Computed values

Mg3ZnAg2 (P4/mmm) was studied in HSE06, where its cell volume per atom equals 18.3 Å³/atom.
Within r2SCAN, InN3Sc2 (P-3m1) is found to have a cell volume per atom of 11.9 Å³/atom.
Within MACE-MPA-0 (machine-learned potential), AuCaP (P6_3/mmc) is found to have a cell volume per atom of 20.9 Å³/atom. Experiment gives it a volume of 20.47 Å³/atom (diffraction).
AsBi2Y3 (P-3m1) was studied in r2SCAN+SOC, where its cell volume per atom equals 29.0 Å³/atom.
Within PET-OMAD-S (machine-learned potential), O5TaV (C2/c) is found to have a cell volume per atom of 14.8 Å³/atom. In the lab, O5TaV (Pnma) shows a volume of 16.19 Å³/atom (diffraction).
Within r2SCAN, PdNiSn4 (P4/mmm) is found to have a cell volume per atom of 21.4 Å³/atom.
Within vdW-DF3-opt2, Ag2Cl6NaTl (R3) is found to have a cell volume per atom of 24.6 Å³/atom.
Within HSE06, ClCsF6 (R-3m) (+2% uniaxial strain along [11-20]) is found to have a cell volume per atom of 19.4 Å³/atom.
Within rev-vdW-DF2, ILuO (P4/nmm) is found to have a cell volume per atom of 22.7 Å³/atom. In the lab, ILuO (P4/nmm) shows a volume of 22.80 Å³/atom (293 K, diffraction).
Ca7LaZn2 (Amm2) was studied in r2SCAN, where its cell volume per atom equals 35.0 Å³/atom.
Within r2SCAN, ordered Mg0.75Hg0.25O (Imm2) is found to have a cell volume per atom of 12.5 Å³/atom.
Within HISS, ordered Na1.75Li0.25O (Imm2) is found to have a cell volume per atom of 15.1 Å³/atom.
O4Tl3V (Imm2) was studied in r2SCAN, where its cell volume per atom equals 19.7 Å³/atom.
Within r2SCAN+rVV10, ordered Mg0.5Cd0.5PbP2 (I-4) is found to have a cell volume per atom of 26.4 Å³/atom.
CCr2LaSi2 (P4/mmm) (+0.5% uniaxial strain along [001]) was studied in PBEsol, where its cell volume per atom equals 14.2 Å³/atom.
CdZn4S4Te (R3m) was studied in Stillinger-Weber (force field), where its cell volume per atom equals 22.6 Å³/atom.